Simulation summary

Within PET-MAD-S 1.6 (machine-learned potential), orthorhombic Sc2PtCuAl4 (space group Amm2, #38) (remark: without LO-TO splitting) is found to have a maximum zone-center phonon frequency (no LO-TO splitting) of 376 cm^-1.
Within DFT-PBEsol, ThCr2Si2-type LaCo2P2 (at 2 GPa) (remark: without LO-TO splitting) is found to have a maximum zone-center phonon frequency (no LO-TO splitting) of 392 cm^-1. Experiment gives LaCo2P2 (I4/mmm) at ambient pressure a highest zone-centre phonon of 347.6 cm⁻¹ (single crystal, Raman).
Within r²SCAN+D3(BJ), SnPtS2Te2 (space group P3m1) (+2% biaxial strain in the (0001) plane) (remark: without LO-TO splitting) is found to have a maximum zone-center phonon frequency (no LO-TO splitting) of 287 cm^-1.
triclinic Ag2GaBSSe3 (space group P1, #1) (+2% biaxial strain in the (001) plane, other dimensions held) was studied in DFT-r2SCAN (remark: without LO-TO splitting), where its maximum zone-center phonon frequency (no LO-TO splitting) equals 574 cm^-1.
monoclinic AsSCl (space group P21/m, #11) was studied in PBEsol+D3 (remark: without LO-TO splitting), where its maximum zone-center phonon frequency (no LO-TO splitting) equals 336 cm^-1.
rhombohedral HfSeH2 (space group R3m, #160) (-2.25% biaxial strain in the (0001) plane, other dimensions held) was studied in MACE-MPA-0 (machine-learned potential) (remark: without LO-TO splitting), where its maximum zone-center phonon frequency (no LO-TO splitting) equals 1295 cm^-1.
Within MACE-MPA-0 (machine-learned potential), hexagonal Gd2O3 (space group P-3m1, #164) (remark: without LO-TO splitting) is found to have a maximum zone-center phonon frequency (no LO-TO splitting) of 451 cm^-1. In the lab, Gd2O3 (Ia-3) shows a highest zone-centre phonon of 569 cm⁻¹ (powder, Raman).
tetragonal Zr4Au3In (space group P4/mmm, #123) was studied in DFT-PBEsol (remark: without LO-TO splitting), where its maximum zone-center phonon frequency (no LO-TO splitting) equals 212 cm^-1.
Within DFT-PBEsol, K3In2Br5 (space group I4/mmm) (remark: without LO-TO splitting) is found to have a maximum zone-center phonon frequency (no LO-TO splitting) of 135 cm^-1.
Within DFT-r2SCAN, hexagonal Cd2MnO3 (space group P63mc, #186) (remark: not the ground state; without LO-TO splitting) is found to have a maximum zone-center phonon frequency (no LO-TO splitting) of 490 cm^-1.
Within PET-OMAD-S (machine-learned potential), zincblende AlSb (remark: without LO-TO splitting) is found to have a maximum zone-center phonon frequency (no LO-TO splitting) of 310 cm^-1. In the lab, it shows a highest zone-centre phonon of 319 cm⁻¹ (infrared reststrahlen reflectivity).
Within DFT-PBEsol, monoclinic K4HClBr2 (space group P2/m, #10) (+2.25% biaxial strain in the (001) plane) (remark: without LO-TO splitting) is found to have a maximum zone-center phonon frequency (no LO-TO splitting) of 456 cm^-1.
IrSnTe4 (space group C2/m) (+4.5% uniaxial strain along [001]) was studied in DFT-PBEsol (remark: without LO-TO splitting), where its maximum zone-center phonon frequency (no LO-TO splitting) equals 169 cm^-1.
Within Stillinger-Weber (force field), Hg2Cd2Se3Te (space group Pm) (remark: without LO-TO splitting) is found to have a maximum zone-center phonon frequency (no LO-TO splitting) of 239 cm^-1.
Within DFT-r2SCAN, rhombohedral ordered AlP0.5Sb0.5 (space group R3m, #160) (-1.5% biaxial strain in the (10-10) plane) (remark: without LO-TO splitting) is found to have a maximum zone-center phonon frequency (no LO-TO splitting) of 433 cm^-1.
Within DFT-PBEsol, cubic Zr2MoAu (space group Fm-3m, #225) (+1% biaxial strain in the (001) plane) (remark: without LO-TO splitting) is found to have a maximum zone-center phonon frequency (no LO-TO splitting) of 195 cm^-1.